compound  symmetry  functional  remark  result  experimental value
Y3La5  Cmmm  r²SCAN  -  mean atoms-in-molecules (AIM) basin volume for La 37.3 Å^3; mean atoms-in-molecules (AIM) basin volume for Y 33.2 Å^3  -
BiO2  P42/mnm  r²SCAN  -  magnitude of the O quadrupole coupling constant 7.04 MHz; highest nuclear quadrupole resonance frequency of oxygen 2.11 MHz  -
KScSe2O8  C2/m  r²SCAN  -  per-atom electron population of the occupied O(2p) states 4.9; VBM-referenced center of mass of the occupied O 2p partial DOS -2.05 eV  -
Bi3Tm5  Pnma  r2SCAN+rVV10  -  formation energy per atom -0.8 eV per atom  -
AgLa7  Fm-3m  r²SCAN  -  CIELAB lightness L* 89; a* value -2; b* 1; CIELAB chroma C* 2  -
Ti3CO  C2/c  r²SCAN  -  mean atoms-in-molecules (AIM) basin volume for Ti 11.5 Å^3; mean atoms-in-molecules (AIM) basin volume for C 13.1 Å^3; mean atoms-in-molecules (AIM) basin volume for O 10.6 Å^3  -
Nb5SnGe2  I4/mcm  r²SCAN  -  C_abs/V of a small sphere in water (400–700 nm) 14 μm²/μm³; C_abs/V of a small sphere in water (700–1350 nm) 5.3 μm²/μm³  -
MoTe2  Cmce  r2SCAN+rVV10  -  band gap pressure coefficient -108 meV/GPa; theoretical ∂Eg/∂(ln V) 3.18 eV; theoretical derivative of the smallest direct gap with respect to ln V -0.44 eV; inverse volume compressibility 29.4 GPa  MoTe2 (P63/mmc): bulk modulus 39.41 GPa (powder, synchrotron X-ray diffraction in a diamond anvil cell)
ZnRuNb6  Pm-3  r²SCAN  -  distance between nearest niobium atoms 2.52 Å; shortest Nb–Ru distance 2.86 Å; shortest Nb–Zn distance 2.88 Å  -
Cu9SrSi4  I4/mcm  r²SCAN  -  Im ε_inter at ħω = 0.5 eV 35; Im ε_inter at ħω = 0.75 eV 43; Im ε_inter at ħω = 1 eV 48; Im ε_inter at ħω = 1.25 eV 38; Im ε_inter at ħω = 1.5 eV 28; Im ε_inter at ħω = 2 eV 27  -
C8H2CrN2O5  C2/c  r2SCAN+rVV10  -  per-atom electron population of the occupied Cr(3d) states 5.4; VBM-referenced center of mass of the occupied Cr 3d partial DOS -1.78 eV; per-atom electron population of the occupied C(2p) states 2.2; VBM-referenced center of mass of the occupied C 2p partial DOS -5.48 eV; per-atom electron population of the occupied O(2p) states 4.4; VBM-referenced center of mass of the occupied O 2p partial DOS -6.18 eV  -
InAu4Ba2Si3  P-4m2  r²SCAN  -  per-atom electron population of the occupied Ba(5p) states 6.0; band center ε_5p − EF of occupied Ba states -13.29 eV; per-atom electron population of the occupied Au(5d) states 9.6; band center ε_5d − EF of occupied Au states -5.06 eV; per-atom electron population of the occupied In(5s) states 1.4; band center ε_5s − EF of occupied In states -5.52 eV  -
In3Mg13  Amm2  r²SCAN  -  C44 12.7 GPa; C55 19.3 GPa; C66 16.3 GPa  -
Bi4As2S3  P-3m1  r2SCAN+rVV10  -  mean atoms-in-molecules (AIM) basin volume for Bi 24.2 Å^3; mean atoms-in-molecules (AIM) basin volume for As 27.5 Å^3; mean atoms-in-molecules (AIM) basin volume for S 28.5 Å^3  -
Ba4MgAu  P21/m  r²SCAN  -  EFG tensor eigenvalue Vzz for Mg -0.91 ×10²¹ V/m²; electric field gradient asymmetry η at the magnesium nucleus 0.77; magnitude of the Mg quadrupole coupling constant 4.36 MHz; highest nuclear quadrupole resonance frequency of magnesium 1.20 MHz  -
Al2Si2O7  C2/c  r2SCAN shifted to the HSE06 gap  -  E_onset (direct absorption, α = 1/μm) 7.63 eV; theoretical energy difference ΔE (absorption onset minus band gap) 0.44 eV; E_onset (direct absorption, α = 10/μm) 8.79 eV; optical absorption coefficient for vertical transitions at a wavelength of 589 nm 0.00 per μm; photovoltaic efficiency limit of a 0.5 μm film from direct optical transitions 0.0 %  -
GaSc4GeC2  P-6m2  r²SCAN  -  Im ε_inter at ħω = 3 eV 7.6; Im ε_inter at ħω = 5 eV 8.4  -
Pt2Ca3Ge4  C2/m  r²SCAN  -  formation energy per atom -0.8 eV per atom  -
BaIrAgGa2  P4/mmm  r²SCAN  -  Drude plasma frequency 2.73 eV; Fermi velocity vF (rms) 4.88 ×10⁵ m/s; λ × ρ0 39.5 ×10⁻¹⁶ Ω m²; smallest intraband plasma frequency 2.20 eV; plasma frequency along the direction where it is highest 2.96 eV; figure of merit ρλ along the optimal transport axis 35.3 ×10⁻¹⁶ Ω m²  -
SnV3S6  P63/mcm  r²SCAN  -  K/G 1.33; P-wave velocity VP 5.22 km/s; shear sound velocity 3.20 km/s; average elastic wave velocity vm 3.53 km/s; Debye characteristic temperature 389 K; minimum lattice thermal conductivity 0.89 W/(m K)  -
SnSc2N  R-3m  r²SCAN  metallic, and in good metals electrons carry most of the heat  electron thermal conductivity ke at 300 K (WF law) 42 W/(m K); K/G 1.54; P-wave velocity VP 6.30 km/s; shear sound velocity 3.72 km/s; average elastic wave velocity vm 4.12 km/s; Debye characteristic temperature 477 K; minimum lattice thermal conductivity 1.2 W/(m K)  -
CsZnCl3  C2/m  r2SCAN+rVV10  -  electron effective mass at 20° from the normal to the ab plane 0.51 mₑ; effective electron mass m*e (⊥ to that direction) 0.43 mₑ  -
Al3ZnFe2  P4/mmm  r²SCAN  -  ρλ along the worst axis 63.3 ×10⁻¹⁶ Ω m²  -
PdV2O6  C2/m  r2SCAN + SOC  -  valence-band spin splitting 0.00 meV; spin-splitting parameter α of the valence band 0.00 eV Å; conduction band spin-splitting energy 0.00 meV; conduction band spin splitting parameter αc 0.00 eV Å  -